Computed values

LiVS2 (space group R-3m)
functional: r²SCAN+rVV10
formation enthalpy: -1.4 eV/atom

Bi2KMn2 (space group I4/mmm, #139)
functional: r²SCAN+rVV10
formation enthalpy: -0.2 eV/atom

NbRuSn (space group F-43m, #216)
functional: r2SCAN meta-GGA
formation enthalpy: -0.2 eV/atom

Ge4Se3 (space group P-31m, #162)
functional: HSE06 hybrid DFT
formation enthalpy: -0.2 eV/atom

AgNiCoO4 (space group P21/m)
functional: HSEsol
formation enthalpy: -0.9 eV/atom

Cs2NiTe2 (space group C2, #5)
functional: r²SCAN+rVV10
formation enthalpy: -0.8 eV/atom

InGaS2 (space group R3m)
functional: r2SCAN meta-GGA
formation enthalpy: -0.7 eV/atom

ordered Cd0.75Zn0.25Se (space group P-43m, #215)
functional: r²SCAN+rVV10
formation enthalpy: -0.7 eV/atom

AlGa12InN14 (space group Pmm2, #25)
functional: r2SCAN meta-GGA
formation enthalpy: -0.7 eV/atom

Cu3La3P4 (space group I-43d, #220)
functional: DFT (PBEsol)
formation enthalpy: -0.9 eV/atom

Li2PbTeO6 (space group R3)
functional: r²SCAN+rVV10
formation enthalpy: -1.5 eV/atom

ClF5Sr (space group P-1, #2)
functional: PBE0
formation enthalpy: -2.0 eV/atom

CaPt3S4 (space group Pm-3n, #223)
functional: r²SCAN+rVV10
formation enthalpy: -0.9 eV/atom

Mg2AlF7 (space group P-1)
functional: r2SCAN meta-GGA
formation enthalpy: -3.8 eV/atom

O2W (space group C2/c, #15)
functional: r²SCAN+U
formation enthalpy: -1.8 eV/atom
measured: O2W (P21/c): formation enthalpy -589.6 kJ/mol (298 K, Kubaschewski thermochemical tables)

Ag3Mn (space group P4/mmm, #123)
functional: r2SCAN meta-GGA
formation enthalpy: 0.0 eV/atom

Zn(OH)2·H2O (space group P31c)
functional: r2SCAN meta-GGA
formation enthalpy: -1.2 eV/atom

GaPd8Pt2 (space group C2/m, #12)
functional: r2SCAN meta-GGA
formation enthalpy: -0.2 eV/atom

Ge2O6Pd (space group P-31m, #162)
functional: HSE06 hybrid DFT
formation enthalpy: -1.1 eV/atom

Al2S4Zn (space group Fd-3m, #227)
functional: HSE06 hybrid DFT
formation enthalpy: -1.2 eV/atom

K2AuBi (space group Cmcm)
functional: r²SCAN+rVV10
formation enthalpy: -0.5 eV/atom

B4CdNbTi2 (space group P-6m2, #187)
functional: r2SCAN meta-GGA
formation enthalpy: -0.8 eV/atom

Hf2O6SrYb (space group Pmn21, #31)
functional: r2SCAN meta-GGA
formation enthalpy: -3.6 eV/atom

ordered Ba0.5Ca0.5SnTeO6 (space group P312, #149)
functional: r2SCAN meta-GGA
formation enthalpy: -2.0 eV/atom

AlNb9Sb3Ti3 (space group R3, #146)
functional: r²SCAN+rVV10
formation enthalpy: -0.4 eV/atom

B10Mg7Si2 (space group P-6m2, #187)
functional: r2SCAN meta-GGA
formation enthalpy: -0.1 eV/atom

C2Ca (space group Pa-3, #205)
functional: r2SCAN meta-GGA
formation enthalpy: -0.1 eV/atom
measured: C2Ca (C11, I4/mmm): formation enthalpy -59.8 kJ/mol, or -0.207 eV/atom (298 K)

Au3Ti (space group Pmmn, #59)
functional: DFT (PBEsol)
formation enthalpy: -0.4 eV/atom

O2Te (space group P212121, #19)
functional: r²SCAN+rVV10
formation enthalpy: -1.1 eV/atom
measured: O2Te (P41212): formation enthalpy -77.69 kcal/mol (298 K)

BBiO3 (space group R-3c, #167)
functional: HSE06 hybrid DFT
formation enthalpy: -1.8 eV/atom

ScTe2 (space group P-3m1, #164)
functional: r²SCAN+rVV10
formation enthalpy: -1.0 eV/atom

Sc3Zr3TaN8 (space group P2/m)
functional: r2SCAN meta-GGA
formation enthalpy: -1.9 eV/atom